Simulation summary

An antimony atom occupying a selenium lattice site (next to 1 Pt and 2 Sn) in monoclinic PtSnSe4 (space group P2/m) (1 in every 16 substituted) was studied in rev-vdW-DF2, where its lattice constant a equals 5.353 Å, its lattice constant b equals 3.871 Å, its lattice constant c equals 6.702 Å, its mean distance from the doped site to its 3 nearest neighbours equals 2.862 Å and its change in volume per atom equals -0.776 %.

Within MACE-MPA-0 (machine-learned potential), Hf3Zr2TiN6 (space group C2/m) is found to have a volume of 11.6 Å³ per atom.

Within PBE, a gold atom occupying a copper lattice site in L10 CuNi (1 in every 16 substituted) (remark: doubtful: it includes the strain energy of another functional's geometry) is found to have a substitution energy of 0.17 eV.

Within MACE-MPA-0+D3(BJ) (machine-learned potential), monoclinic ordered Mg0.25Cd0.25Zn0.5O (space group Pm) is found to have an energy of mixing from CdZnO2 and MgZnO2 in the P3m1 structure of 0.371 meV/atom.

The (11-20) surface of MnFeNi (space group P3m1) (4.9 Å film) was studied in SevenNet-l3i5 (machine-learned potential), where its surface energy equals 2.23 J/m².

Within PBE, the (110) surface of Ni (space group Fm-3m) (6.1 Å film) is found to have a density of states within about 0.2 eV of the Fermi level of 1.706 states/eV per atom, a spin polarisation near the Fermi level of -79.73 % and a largest spin moment on one atom of 0.766 μB.

trigonal Al3In3SbP2As3 (space group P31m) was studied in PET-OMat-S (machine-learned potential), where its formation energy equals -0.31 eV per atom.

Within PBE, a (100)-oriented tetragonal CaSrNa5P3 surface (space group I-4m2) (thickness t = 9.9 Å) is found to have an ionization potential of 2.39 eV.

Within r²SCAN, a (001)-oriented rock-salt MgSe surface (space group Fm-3m) (thickness t = 13.6 Å) is found to have a surface energy of 0.40 J/m².

Within PET-OMat-S (machine-learned potential), a neutral nickel antisite on the cobalt site in cubic NiCoSi (space group F-43m) (24-atom cell, chemical potentials of the pure elements) is found to have a formation energy of -0.35 eV.

Within HSE06@PBE, a 2D form of tetragonal CdTeMoO6 (space group P-421m) (N = 2 layers) is found to have a computed smallest direct gap of 4.727 eV. As measured, bulk CdTeMoO6 (tetragonal, P-421m) has a band gap of 3.59 eV.

A neutral phosphorus antisite on the titanium site in a sheet of TiPBr (36-atom supercell) was studied in PBEsol (remark: doubtful), where its work function equals 4.59 eV.

Within r2SCAN+D4, CsCl-type RbI (space group Pm-3m) (remark: doubtful: it includes the strain energy of another functional's geometry) is found to have a formation energy of -1.86 eV per atom. Measurements on RbI (Fm-3m) find a formation enthalpy of -330 kJ/mol (298 K, thermochemical table).

Within PBEsol, a neutral Li interstitial in chalcopyrite LiInTe2 (space group I-42d) (32-atom cell, from the pure elements) is found to have a formation energy of -0.28 eV.

Within PBE, monoclinic SnZnO3 (space group C2/m) is found to have a volume of 13.3 Å³ per atom.

Within PBE, tetragonal PbLiN (space group P42/mmc) is found to have a bulk modulus of 59 GPa.